FeIr7 (Fm-3m) was studied in r2SCAN (remark: not the ground state), where its magnetization M equals 0.56 μB per atom.
FePt2In (P4/mmm, no. 123) was studied in SOGGA (remark: not the ground state), where its magnetization M equals 0.83 μB per atom.
LaMn2Al2C (P4/mmm, no. 123) was studied in HSE06, where its magnetization M equals 0.99 μB per atom.
ZrVI6 (P-31m, no. 162) (at 4 gigapascals) was studied in mBEEF (remark: not the ground state), where its magnetization M equals 0.38 μB per atom.
MnFe2Al2In (I4/mmm, no. 139) was studied in PBEsol, where its magnetization M equals 0.72 μB per atom.
Within r2SCAN, HfMnCoRh (F-43m, no. 216) is found to have a magnetization M of 1.27 μB per atom.
HfV3Ru4 (P4/mmm) was studied in r2SCAN, where its magnetization M equals 0.32 μB per atom.
Ti3NbMoSi3 (P4mm, no. 99) (lattice fixed to that of Ti3NbMoAl3) was studied in HSE06, where its magnetization M equals 0.21 μB per atom.
Within BLYP, CoNi7 (Fm-3m, no. 225) is found to have a magnetization M of 0.74 μB per atom.
Within SOGGA11, D022 VPt3 (I4/mmm) is found to have a magnetization M of 0.00 μB per atom. In the lab, it shows a saturation moment per atom of 0.025 μB (4.2 K, high-field magnetization to 150 kOe).
Ti2FeIr2PdAl2 (P-4m2) (+2% biaxial strain in the (001) plane) was studied in MN15-L, where its magnetization M equals 0.15 μB per atom.
Tl2VF6 (Fm-3m, no. 225) was studied in SCAN+rVV10, where its magnetization M equals 0.11 μB per atom.
Sr2TiRuO6 (I4/m, no. 87) (at 5 gigapascals) was studied in PBEsol, where its magnetization M equals 0.19 μB per atom.
V2FeNi9 (Immm, no. 71) was studied in r2SCAN, where its magnetization M equals 0.41 μB per atom.
Within LDA (VWN), Heusler MnCo2Sb (Fm-3m, no. 225) is found to have a magnetization M of 1.44 μB per atom.
MoTlOCl4 (C2) (+1.5% biaxial strain in the (100) plane) was studied in r2SCAN, where its magnetization M equals 0.14 μB per atom.